formula & space group & case & experimental value & method & V/N [A^3/atom] \\
\hline
Ti$_2$InN MAX phase & - & [1$\bar{1}$00] axis strained uniaxially by -0.8% & - & r²SCAN & 14.3 \\
BaLaFeNbO6 & I-4 & - & - & MACE-MPA-0 (machine-learned potential) & 14.1 \\
Ba1 F6 Na1 V1 & P312 & - & - & r²SCAN & 16.3 \\
Co2 Fe1 Ni1 Pd1 & P$\bar{1}$ & P$\bar{1}$-ordered, unlike-pair fraction 80% & - & EAM (force field) & 12.0 \\
As1 Ga4 N1 P2 & P3m1 & - & - & PBEsol & 18.4 \\
Fe2Pd9Bi & I4/mmm & I4/mmm order with 56% unlike pairs & - & r²SCAN & 15.3 \\
MoSn2S5Se & P3m1 & - & - & vdW-DF3-opt2 & 21.5 \\
Cu4 Pd1 & P4$_2$/m & (001) plane strained biaxially by +1.2% & unstrained Cu4 Pd1 (P42/m): volume 12.44 Å³/atom (diffraction) & PBEsol & 12.1 \\
Au1 Pd1 & R$\bar{3}$m & (11$\bar{2}$0) plane strained biaxially by -1.5% & - & EAM (force field) & 15.7 \\
CaLa2Ag6 & P6/mmm & -0.8% uniaxial strain along [11-20] & - & r²SCAN & 24.5 \\
O8 P2 Rb1 Ta1 & C2/m & [001] axis strained uniaxially by +1% & - & PET-MAD-S 1.6 (machine-learned potential) & 16.0 \\
Au1 Cu3 & I4/mmm & - & Au1 Cu3 (Pm-3m): volume 13.08 Å³/atom (diffraction) & EAM (force field) & 13.0 \\
YGaCl6 & Fm-3m & - & - & LAK & 31.4 \\
Ge1 Hf2 Si2 Ta1 & Cmmm & - & - & PET-MAD-S 1.6 (machine-learned potential) & 17.1 \\
Al2 Na2 S3 Se1 & C2 & - & - & PET-MAD-S 1.6 (machine-learned potential) & 23.4 \\
Au5 Ge1 & R32 & - & - & optB88-vdW & 18.4 \\